Calculated properties

compound, space group, functional, longitudinal speed of sound [km/s], transverse speed of sound [km/s], Debye temperature [K], measured
naquite (iron monosilicide), -, GGA-PBEsol, 8.24, 4.85, 726, "Debye temperature 680 K (single crystal, from elastic constants, from measured low-temperature elastic constants)"
α-samarium, -, revPBE+D3, 3.03, 1.79, 185, "longitudinal speed of sound 2.89 km/s, transverse speed of sound 1.64 km/s, Debye temperature 169 K (compiled low-temperature limit)"
chalcopyrite cadmium tin arsenide, -, vdW-DF-cx, 3.86, 2.02, 219, "transverse speed of sound 2.06 km/s, Debye temperature 228 K (chalcopyrite, ceramic, calorimetric, heat capacity)"
half-Heusler niobium iron antimonide, -, AM05, 5.85, 3.16, 407, "Debye temperature 375 K (polycrystal, calorimetric, C/T vs T² fit below 11 K)"
BaMn₂P₂ (barium manganese phosphide), "I4/mmm, #139", revPBE+D3, 5.34, 3.04, 381, "Debye temperature 348 K (ThCr2Si2-type tetragonal, single crystal, calorimetric, low-temperature heat capacity)"
rhombohedral bismuth(III) telluride, -, r²SCAN, 2.27, 1.35, 126, "longitudinal speed of sound 2.8 km/s (polycrystal, 300 K, resonant ultrasound), transverse speed of sound 1.55 km/s (polycrystal, 300 K, resonant ultrasound), Debye temperature 155 K (calorimetric, near 0 K, from T^3 law)"
zinc-blende AlAs, F-43m, optB88-vdW, 5.84, 3.38, 388, "longitudinal speed of sound 5.7 km/s (approximate, derived from GaAs/AlAs superlattice line frequencies with elastic model, along growth axis, Raman folded acoustic phonons), Debye temperature 417 K (sphalerite)"
FeSi-type PdGa, -, optB88-vdW, 4.41, 2.22, 298, -
Na₂Ti₂As₂O, "I4/mmm, #139", r2SCAN+D3, 5.59, 3.20, 397, -
germanium, -, BLYP, 4.61, 2.92, 323, "longitudinal speed of sound 5.18 km/s (293 K), transverse speed of sound 3.26 km/s, Debye temperature 362 K (value at 0 K)"
tetragonal yttrium lithium fluoride, -, r²SCAN, 5.84, 2.93, 425, -
NaCl-type rubidium bromide, -, PBE+D3, 2.61, 1.42, 129, "longitudinal speed of sound 2.585 km/s (rock salt, single crystal, 295 K, Hill average of single-crystal constants, ultrasonic pulse), transverse speed of sound 1.403 km/s (isotropic speed), Debye temperature 130 K (calorimetric, fit at T near theta/2)"